Calculated properties

PtSnS2Se2 (P-3m1) | rev-vdW-DF2 (remark: without LO-TO splitting) | highest-frequency Γ mode without LO–TO splitting 312 cm⁻¹
α-WO3 (P4/nmm), -3% biaxial strain parallel to (001), zero out-of-plane strain | SevenNet-0 (machine-learned potential) (remark: without LO-TO splitting) | highest-frequency Γ mode without LO–TO splitting 1110 cm⁻¹
PbSb2O6 (P-31m), at p = 3 GPa | PBE (remark: without LO-TO splitting) | highest-frequency Γ mode without LO–TO splitting 634 cm⁻¹
rock-salt RbCl, fixed KCl cell | RPBE (remark: without LO-TO splitting) | highest-frequency Γ mode without LO–TO splitting 121 cm⁻¹; vs experiment: RbCl (Fm-3m): highest zone-centre phonon = 118 cm⁻¹ (film, far-infrared transmission)